{"compound": "ZrSiC2", "space_group": "No. 186", "method": "GGA-PBE", "calculated bandgap [eV]": 0.9}
{"compound": "trigonal Se", "space_group": "P3221", "system": "-1.2% biaxial strain in the (0001) plane", "method": "PBE+D3(BJ)", "mean atomic volume [A^3/atom]": 24, "expt.": "unstrained Se (P3121): volume 27.26 Å³/atom (diffraction)"}
{"compound": "cubic PTO", "space_group": "No. 221", "method": "r²SCAN", "unit-cell parameter a [Å]": 3.940, "theoretical density [g/cc]": 8.230, "average nearest-neighbor distance [Å]": 2.133, "expt.": "a = 3.96 Å (cubic perovskite); PbTiO3 (P4mm): density 7.9 g/cm³ (single crystal)"}
{"compound": "ErNi4Ag", "space_group": "No. 216", "system": "-0.5% biaxial strain in the (001) plane", "method": "r²SCAN", "remark": "doubtful", "density of states N(E) averaged over approximately E_F ± 0.2 eV [states/eV per atom]": 0.773, "spin polarization P close to the Fermi level [%]": -57.80, "strain energy per atom [meV/atom]": 0.543}
{"compound": "RuPdNiSi6", "space_group": "No. 44", "method": "GGA-PBEsol", "mean atomic volume [A^3/atom]": 14}
{"compound": "GeSi3O8", "space_group": "No. 12", "system": "-2.4% biaxial strain in the (001) plane, other dimensions held", "method": "rigid-ion Morse (force field)", "wavenumber of the lowest-lying optical phonon at the Brillouin zone centre (negative if imaginary) [cm^-1]": 241.8}
{"compound": "L12 Ni3Fe", "space_group": "Pm-3m", "method": "AM05", "C12 [GPa]": 176.4, "C44 [GPa]": 150.0, "highest spin magnetic moment among all atomic sites [Bohr magnetons]": 2.816, "expt.": "C12 153.8 GPa (rectangular parallelepiped resonance), C44 123 GPa (rectangular parallelepiped resonance), ordered moment 2.99 μB (Cu3Au type, for Fe, ordered state)"}
{"compound": "HgZnSTe", "space_group": "No. 115", "method": "GGA-PBE", "G_VRH [GPa]": 14.29, "E_Hill [GPa]": 38.88, "C11 [GPa]": 76.66, "C12 [GPa]": 23.70, "C13 [GPa]": 38.73, "C33 [GPa]": 62.77}
{"compound": "SZO", "space_group": "No. 160", "method": "HSE", "calculated direct band gap [eV]": 5.523}
{"compound": "InAlPAs", "space_group": "No. 160", "system": "-1.5% biaxial strain in the (0001) plane, other dimensions held", "method": "LDA", "hole conductivity effective mass (directional harmonic mean) [m0]": 0.167, "strain energy per atom [meV/atom]": 5.886, "average in-plane stress (tensile positive) [GPa]": -2.757}
{"compound": "PbSnNb2O6", "space_group": "P4/mmm", "system": "+2.4% biaxial strain in the (100) plane", "method": "LAK", "density of states N(E) averaged over approximately E_F ± 0.2 eV [states/eV per atom]": 0.432}
{"compound": "CoRuGeSi", "space_group": "No. 99", "method": "LDA", "density of states N(E) averaged over approximately E_F ± 0.2 eV [states/eV per atom]": 0.691, "average v_F [10⁵ m/s]": 2.378}
{"compound": "Ca3SiS", "space_group": "No. 221", "method": "GGA-PBE", "remark": "doubtful: the gap is so narrow that the bands may be crossed or inverted", "calculated bandgap [eV]": 0.1}
{"compound": "Sb2AsPO10", "space_group": "C2", "system": "+1.5% uniaxial strain along [001], other dimensions held", "method": "PBE+D3", "calculated bandgap [eV]": 1.9}
{"compound": "BaSrHf2O6", "space_group": "No. 38", "method": "PW91", "calculated bandgap [eV]": 2.9}
{"compound": "InGa4P3As2", "space_group": "No. 160", "system": "+2% biaxial strain in the (10-10) plane", "method": "GGA-PBEsol", "conduction-band effective mass [m0]": 0.04}
{"compound": "MoCrC2Te2", "space_group": "No. 10", "method": "PET-OMat-S (machine-learned potential)", "G_VRH [GPa]": 57.73, "E_Hill [GPa]": 150.3, "ν (Hill average)": 0.302, "longitudinal acoustic velocity (polycrystalline average) [km/s]": 5.358, "polycrystalline shear wave velocity [km/s]": 2.855, "Debye temperature (elastic) [K]": 371.6}
{"compound": "Mn6ZnGeC2", "space_group": "No. 123", "method": "LDA", "density of states N(E) averaged over approximately E_F ± 0.2 eV [states/eV per atom]": 0.811, "spin polarization P close to the Fermi level [%]": -23.18, "highest spin magnetic moment among all atomic sites [Bohr magnetons]": 1.363}
{"compound": "Al2Co", "space_group": "No. 164", "method": "RPBE", "calculated bandgap [eV]": 0.0}
{"compound": "In2Al3N5", "space_group": "No. 166", "system": "-1.2% biaxial strain in the (0001) plane", "method": "GGA-PBE", "unit-cell parameter a [Å]": 3.021, "lattice constant c [Å]": 38.15, "theoretical density [g/cc]": 6.290, "average nearest-neighbor distance [Å]": 2.115, "minimum distance from N to its nearest neighbors [Å]": 2.067, "longest N bond length in the first coordination shell [Å]": 2.290}
{"compound": "MnCoNi6", "space_group": "No. 123", "system": "-1.5% uniaxial strain along [001]", "method": "GGA-PBE", "avg. transverse strain ε_T [%]": 0.564}
{"compound": "SrPbHf2O6", "space_group": "I-42m", "method": "revPBE", "remark": "doubtful: it includes the strain energy of another functional's geometry", "formation energy per atom [eV per atom]": -2.7}
{"compound": "EuGaO3", "space_group": "C2/m", "method": "HSE", "highest spin magnetic moment among all atomic sites [Bohr magnetons]": 5.896}
{"compound": "pyrophanite (manganese(II) titanate)", "system": "-1% uniaxial strain along [0001]", "method": "MACE-MPA-0 (machine-learned potential)", "strain energy per atom [meV/atom]": 0.740, "stress along the uniaxial loading direction (positive for tension) [GPa]": -2.075}
{"compound": "LuScTa2O8", "space_group": "No. 3", "method": "r²SCAN", "formation energy per atom [eV per atom]": -3.5}
{"compound": "MgHfTa2O8", "space_group": "No. 5", "method": "GGA-PBE", "formation energy per atom [eV per atom]": -3.0}
{"compound": "RuWN2", "space_group": "P4/mmm", "method": "GGA-PBE", "remark": "without LO-TO splitting", "top zone-centre optical mode [cm^-1]": 360}
{"compound": "NaCsClI", "space_group": "No. 123", "method": "GGA-PBEsol", "theoretical density [g/cc]": 3.096, "average nearest-neighbor distance [Å]": 3.241, "unit-cell parameter a [Å]": 5.131, "lattice constant c [Å]": 6.481, "average of the 6 shortest interatomic distances from the Cs site [Å]": 3.499}
{"compound": "Zr5SiN8", "space_group": "F-43m", "method": "GGA-PBEsol", "remark": "without LO-TO splitting", "top zone-centre optical mode [cm^-1]": 800}
{"compound": "AlBN2", "space_group": "P-4m2", "method": "MACE-MPA-0 (machine-learned potential)", "mean atomic volume [A^3/atom]": 8}
{"compound": "Mg2Cd2HgTe5", "space_group": "P3m1", "method": "r2SCAN+D3(BJ)", "calculated direct band gap [eV]": 0.620}
{"compound": "GeScSb3Te7", "space_group": "No. 156", "method": "r²SCAN", "remark": "doubtful: it includes the strain energy of another functional's geometry", "formation energy per atom [eV per atom]": -0.4}